Benchmark for SrC2 (C2/c)

Volume: lab: 19.25 Å³/atom (diffraction) | calculated: r2SCAN 17.86 Å³/atom